L21 Ni₂MnIn; MS2; net magnetic moment: 1.28 μB/atom; vs lab value: net moment 1.1 μB/atom
α-Al₂O₃, with r2SCAN cell and atomic positions; r²SCAN with independent particles and HSE06's gap, at 589 nm; refractive index: 1.72; birefringence: 0.0104; vs lab value: refractive index 1.768 (sapphire, single crystal, at 587.6 nm), size of the birefringence 0.008 (corundum, ruby and sapphire varieties)
α-BeCl₂; rVV10; lattice constant a: 5.122 Å; lattice constant b: 9.630 Å; lattice constant c: 5.249 Å; vs lab value: a = 5.285, b = 9.807, c = 5.227 Å (diffraction, on the paper's own axes)
rutile MnF2 (P42/mnm); OFR2; bulk modulus: 97 GPa; vs lab value: bulk modulus 89 GPa (rutile, ultrasonic)
tetragonal spinel LiZnNbO4 (P4322); LDA; lattice constant a: 5.986 Å; lattice constant c: 8.237 Å; vs lab value: a = 6.082 Å (tetragonally distorted spinel)
A15 Zr₃Au (Pm-3n); PET-MAD (a learned potential that was trained on r²SCAN), at its own relaxed structure and not DFT's; volume: 21.0 Å³/atom; vs lab value: volume 20.64 Å³/atom (diffraction)
scheelite-type PbMoO₄; r²SCAN; formation energy: -1.98 eV/atom; vs lab value: formation enthalpy -1051.9 kJ/mol (wulfenite, 298.15 K)
Ba₃Ho₂P₄S₁₆ (Pbcn); revTPSS; formation energy: -1.25 eV/atom